According to PBE, Al3P2As in C222 has an enthalpy of formation of -0.58 eV per atom.
At the PBEsol level, the (110) facet of Cl3 H1 Rb4 in P4/mmm (thickness t = 12.9 Å) shows an electron affinity (EA) of 0.94 eV.
According to PBEsol, a V_Ge^{0} center in ordered Ge0.125Si0.875 in R3 (32-atom host supercell, Si-rich regime) has a defect formation enthalpy ΔHf of 2.66 eV.
At the HSE06@PBE level, the (110) facet of rock-salt RbH (thickness t = 12.6 Å) shows a theoretical minimum direct band gap of 3.547 eV. When bulk RbH (Fm-3m) is measured, the band gap is 4.91 eV (powder, optical transmission).